Simulation summary

* HgVO3 (P-1): DD-RSH-CAM with spin-orbit coupling calculated excess of the least direct gap over the band gap by DD-RSH-CAM 0.25 eV
* Al3SbTe3 (P2_1): hybrid DFT (HSE06) calculated band gap 1.82 eV
* HfZr2CN2(150) (Immm): DFT (r2SCAN) surface energy 1.88 J/m²
* YVRu2(110) (Fm-3m): DFT (r2SCAN) surface energy 1.58 J/m²
* MnRuAl2 (Fm-3m): OFR2 volume 13.4 Å³ per atom
* TbTaC2 (R-3m): DFT (r2SCAN) volume 13.3 Å³ per atom
* Cs3Cu6Ti2ReTe4Se8 (P1), neutral Cu vacancy, Cu-rich regime: DFT (r2SCAN) formation energy 0.84 eV
* CsTl3F4(201) (Pm): r2SCAN+rVV10 (remark: perhaps lowered by a distortion) surface energy 0.32 J/m²
* As4O8 (C2/c): r2SCAN+rVV10 hole self-trapping energy 0.42 eV, depth of the self-trapped hole's level 2.28 eV
* Ba16OTe15 (Im-3m): r2SCAN+rVV10 formation energy -2.10 eV per atom
* ZnGa2GeN4 (I-42m): an optimally tuned hybrid with spin-orbit coupling calculated band gap 3.22 eV; vs measured: ZnGa2GeN4 (alloy, P63mc): band gap 3.02 eV
* La3As2Se (Immm): DFT (r2SCAN) shear modulus 42 GPa, Young's modulus 106 GPa
* Ta6W5Pb2 (I4/mmm): DFT (r2SCAN) magnetic moment 0.00 μB per atom
* PrScS3 (Pnma), (121) surface, another cut: DFT (r2SCAN) surface energy 0.81 J/m²
* Tl2Se3(11-26) (R-3m): r2SCAN+rVV10 surface energy 0.33 J/m²
* Fe3Ru2Si3 (P63/mcm): DFT (r2SCAN) magnetic moment 0.00 μB per atom
* perovskite PrTiO3(100): DFT (r2SCAN) (remark: on (100), with the saddle 0.56 eV below the gas) barrier to splitting gaseous NH3 in r2SCAN 0.00 eV
* YNi2 (P6/mmm), (10-12) surface, no spin: DFT (LDA) surface energy 1.83 J/m²
* RhPtBi2(10-11) (P-3m1), slab: large: RPBE adsorption energy of H by RPBE -0.07 eV, adsorption energy of S by RPBE -0.23 eV, adsorption energy of H less that of S by RPBE 0.16 eV
* CsCdSb (P4/nmm): r2SCAN+rVV10 bulk modulus 22 GPa
* Cu2Te3(113) (C2/m): rev-vdW-DF2 work function 4.97 eV
* Ta2NbCdP2S2 (Pmn2_1): DFT (r2SCAN) formation energy -0.99 eV per atom
* ZnAl3SnAs5 (C222): hybrid DFT (HSE06) calculated least direct gap 1.23 eV
* WFeSi (F-43m): the study of doping limits (r2SCAN, against HSE06's band edges) p-type doping limit above the valence-band top 0.24 eV, n-type doping limit below the conduction-band bottom -0.57 eV
* KBa8Cu8P8 (P-3m1): r2SCAN+rVV10 magnetic moment 0.00 μB per atom
* Zr12Sn2WTcO32 (Fmm2): DFT (r2SCAN) volume 11.2 Å³ per atom
* TaW2Mo2 (I4/mmm): DFT (r2SCAN) bulk modulus 278 GPa
* Tm8Ru3Pt21 (Fm-3m): DFT (r2SCAN) density 17.97 g/cm³, energy above competing phases 66 meV/atom, states at Fermi level 0.55 per eV per atom
* Cr2GeSb4O13(001) (P-1): r2SCAN+U surface energy 0.46 J/m²
* MgThN2 (R-3m): DFT (r2SCAN) bulk modulus 133 GPa
* CaMg4ZnN4 (P-31m): DFT (r2SCAN) volume 13.1 Å³ per atom
* Zn8Be23GeTe32 (P-42m): r2SCANh volume 24.4 Å³ per atom